First-principles data

Within PBEsol+D3(BJ), Au₂BrCl (I4₁md) is found to have a theoretical smallest valence-to-conduction band gap at the same k-point of 1.726 eV.
Within MACE-MPA-0+D3(BJ) (machine-learned potential), hexagonal CdS (remark: without LO-TO splitting) is found to have a top zone-centre optical mode of 289 cm-1. In experiments on CdS (F-43m), the highest zone-centre phonon is 246 cm⁻¹ (film, 4.1 nm, 100 K, in situ resonant Raman).
WNb2C3 (P-3m1) was studied in DFT (PBE), where its cell volume per atom equals 11 A^3/atom.
InGaAl₂N₄ (Aem2) was studied in DFT-LDA (remark: doubtful: it includes the strain energy of another functional's geometry), where its relative energy vs. Pmm2 ordering equals 0.102 meV atom⁻¹.
Hf₂WTaO₈ (Cmmm) was studied in LAK (remark: doubtful), where its electronic DOS in a window of about ±0.4 eV centered on the Fermi energy equals 0.457 states/eV per atom.
A two-dimensional crystal of ZrSSe (both in-plane lattice constants changed by +1%) was studied in r2SCAN meta-GGA (remark: doubtful), where its electron affinity (EA) equals 5.2 eV.
Within DFT (PBE), CoP4 (Immm) is found to have an electronic DOS in a window of about ±0.2 eV centered on the Fermi energy of 0.482 states/eV per atom.
Within DFT (PBEsol), CsLaSi₄ (Pmmm) is found to have a crystal density of 3.918 g/cm³, a ⟨dNN⟩ of 2.706 Å, an a-axis length of 3.928 Å, a b-axis length of 4.418 Å, a cell length c of 9.380 Å and a Cs-site bond length averaged over the 16 nearest neighbours of 3.943 Å.
Within WC, Ba₂LaRuO₆ (R3̄) is found to have a max. atomic spin moment ms of 1.532 μ_B. Experimentally, Ba2LaRuO6 (P-1) has an ordered moment of 1.96 μB (powder, for Ru, neutron diffraction).
Within PBE+D3(BJ), NbW₃S₇Se (P3m1) (under uniaxial strain of +2% in the [11̄00] direction) is found to have an electronic DOS in a window of about ±0.4 eV centered on the Fermi energy of 0.191 states/eV per atom, an E_strained − E_unstrained of 4.407 meV atom⁻¹ and a σ (uniaxial, tension positive) of 4.050 GPa.
Within r2SCAN meta-GGA, NbTiO4 (Pc) is found to have a net magnetization of 0.2 μ_B/atom.
Within DFT (PBEsol), a two-dimensional crystal of VSn₃S₈ (both in-plane lattice constants changed by +0.75%) (remark: doubtful: the cells may be in different spin or electronic states, so their differences needn't come from the stated change) is found to have a net magnetization of 0.1 μ_B/atom.
BeLu₂P₂S (P6̄m2) was studied in rSCAN, where its hole effective mass (harmonic mean over directions) equals 0.426 mₑ.
Pt₂CuAl (P4/mmm) was studied in r2SCAN meta-GGA, where its electronic DOS in a window of about ±0.2 eV centered on the Fermi energy equals 0.194 states/eV per atom and its avg. Fermi velocity vF equals 6.267 10⁵ m/s.
ScHfMo₂Ga₂ (Amm2) (under uniaxial strain of +3% in the [010] direction) was studied in PET-OMAD-S (machine-learned potential), where its E_strained − E_unstrained equals 7.322 meV atom⁻¹ and its σ (uniaxial, tension positive) equals 4.534 GPa.
tetragonal rutile VO₂ (+1% biaxial strain in (001), no Poisson relaxation) was studied in r2SCAN meta-GGA (remark: doubtful), where its ⟨dNN⟩ equals 1.909 Å, its shortest bond length from O to its first coordination sphere equals 1.909 Å and its longest center-to-vertex distance in the O coordination polyhedron equals 1.951 Å.
TiGe₂O₆ (C2) ((010) biaxial strain, ε = -3%) was studied in r2SCAN meta-GGA (remark: doubtful), where its hole effective mass (harmonic mean over directions) equals 4.203 mₑ.
Within DFT (PBE), Mg2Sn3O8 (P63mc) is found to have a cell volume per atom of 13 A^3/atom.
TaW₃S₈ (Pmm2) (external pressure of 8 GPa) was studied in DFT-LDA, where its electronic DOS in a window of about ±0.4 eV centered on the Fermi energy equals 0.214 states/eV per atom.
Within DFT (PBEsol), Li₃Bi (P6₃/mmc) is found to have a lowest q = 0 optical phonon frequency ν_opt (minus sign if imaginary) of 38.03 cm-1.
A two-dimensional crystal of CdMnCl₄ (uniaxial strain εyy = -2%, y in-plane and ⊥ shortest lattice vector) was studied in PBE+U (remark: doubtful), where its hole effective mass (harmonic mean over directions) equals 1.172 mₑ.
Within revPBE+D3(BJ), dhcp Al (P63/mmc starting geometry) is found to have an electronic DOS in a window of about ±0.2 eV centered on the Fermi energy of 0.374 states/eV per atom, a G_VRH of 43.55 GPa, a Hill-averaged Young's modulus of 113.2 GPa and an energy relative to fcc of 17.88 meV atom⁻¹. Measurements on Al (Fm-3m) find a shear modulus of 26 GPa (typical value) and a Young's modulus of 70.3 GPa (isotropic).
PbBiFeTiO₆ (Imm2) ((100) biaxial strain, ε = -0.5%) was studied in MACE-MPA-0 (machine-learned potential), where its E_strained − E_unstrained equals 0.377 meV atom⁻¹ and its mean in-plane stress (negative in compression) equals -0.850 GPa.
K₂LiSb (Cmcm) was studied in PBE+U, where its hole effective mass (harmonic mean over directions) equals 1.515 mₑ, its G_VRH equals 8.21 GPa, its Hill-averaged Young's modulus equals 20.69 GPa, its Poisson's ratio (Voigt–Reuss–Hill average) equals 0.261 and its speed of sound (longitudinal, polycrystalline) equals 3.273 km/s.